DFT results

TiSi₃C₄ (No. 156) / GFN1-xTB (tight binding) / Debye temperature from elastic wave velocities: 767.2 K
FeIrMn₂ (No. 225) / WC / net spin moment: 1.76 μ_B/atom
ZB indium arsenide, -2% isotropic strain within the (001) plane / revPBE+D3(BJ) (remark: doubtful: the smearing may have much effect on the result; without LO-TO splitting) / highest-frequency Γ mode without LO–TO splitting: 223 cm⁻¹; vs experiment: unstrained InAs (F-43m): highest zone-centre phonon = 217 cm⁻¹ (at room temperature, by Raman scattering)
MnCoSn₂ (No. 225), -2.4% isotropic strain within the (111) plane / WC (remark: not the ground state) / density of electronic states g(E) within roughly 0.2 eV on either side of the Fermi level: 0.741 states/eV per atom / average Fermi velocity: 2.285 10⁵ m/s / spin polarisation of the electronic states near the Fermi level: 50.35 % / maximum spin magnetic moment on a single atom: 0.337 μ_B
Li₆NbAsO₈ (No. 3), +1% axial strain in the [010] direction / PBE0@PBE / calculated smallest direct gap: 6.069 eV
Na₄ZrCO₆ (No. 5), +3% isotropic strain within the (010) plane / LDA / CBM effective mass: 0.57 m_e
ScLiZr₂O₆ (No. 121) / r²SCAN / calculated band-gap energy: 3.56 eV
manganite (HMnO₂) / mBJ / net spin moment: 0.00 μ_B/atom
alpha-quartz germanium dioxide / GGA-PBE / C33: 95.11 GPa / C44: 33.23 GPa / polycrystalline P-wave velocity: 4.240 km s⁻¹ / aggregate shear-wave velocity V_S: 2.534 km s⁻¹ / Debye temperature from elastic wave velocities: 343.2 K; vs experiment: C33 = 118 GPa (single crystal, Brillouin scattering), C44 = 38.6 GPa (single crystal, Brillouin scattering), longitudinal speed of sound = 4.1 km/s (α-quartz, polycrystal), transverse speed of sound = 2.55 km/s (α-quartz, polycrystal); GeO2 (tetragonal, P42/mnm): Debye temperature = 870 K
Sn₃Ge₃As₈ (No. 146), -2% axial strain in the [0001] direction / GGA-PBE / unit-cell parameter a: 12.77 Å / unit cell dimension c: 7.697 Å / density: 5.382 g/cc / average nearest-neighbor distance ⟨d_NN⟩: 2.543 Å / shortest center-to-vertex distance in the Ge coordination polyhedron: 2.486 Å / longest Ge bond length in the first coordination shell: 2.547 Å
Cs2AgBiBr6 (P4/mmm), P4/mmm order with 33% unlike pairs / PW91 (remark: doubtful: it includes the strain energy of another functional's geometry) / energy relative to the Fm-3m ordering: 48.80 meV atom⁻¹
Ba3TaTi2O9 (P4/mmm) / LAK (remark: doubtful) / density of electronic states g(E) within roughly 0.4 eV on either side of the Fermi level: 0.201 states/eV per atom
WVS₄ (No. 164) / PBE+D3(BJ) / net spin moment: 0.13 μ_B/atom
Hf₂TiO₆ (No. 164), at the lattice parameters of Hf₂ZrO₆ / optB88-vdW / CBM effective mass: 2.36 m_e
rocksalt barium telluride / LDA / calculated smallest direct gap: 1.674 eV
Cs₂HgSe (No. 221) / GGA-PBEsol (remark: doubtful: the gap is so narrow that the bands may be inverted) / harmonic mean of the directional hole effective masses: 1.083 m_e
AgCuGeS₃ (No. 8) / GGA-PBE / mean distance between the sulfur site and the 4 closest atoms: 2.394 Å
Ge₄S₂SeTe, atomically thin sheet / GGA-PBEsol (remark: doubtful) / ionization potential: 4.32 eV
TaSnS₄, atomically thin sheet, at the lattice parameters of TaSnSe₄ / GGA-PBEsol / workfunction: 5.60 eV
SnGeO₄ (No. 65) / PBE0@PBE / calculated smallest direct gap: 3.507 eV
TiSnS₄ (No. 164), -0.8% isotropic strain within the (0001) plane / PBE+D3(BJ) / E_strain: 1.495 meV atom⁻¹ / mean biaxial stress (tension positive): -1.360 GPa
TaAs (P-62m) / LAK / V/N: 20.5 Å3/atom
Pb₂SnTiO₆ (No. 99) / GGA-PBEsol / unit-cell parameter a: 5.614 Å / unit cell dimension c: 4.176 Å / density: 8.540 g/cc / average nearest-neighbor distance ⟨d_NN⟩: 2.047 Å / shortest center-to-vertex distance in the Ti coordination polyhedron: 1.754 Å / longest Ti bond length in the first coordination shell: 1.964 Å
ZrSbH3 (Cmcm) / PET-OMat-S (machine-learned potential) / G_VRH: 14.68 GPa / polycrystalline Young's modulus (Hill): 41.33 GPa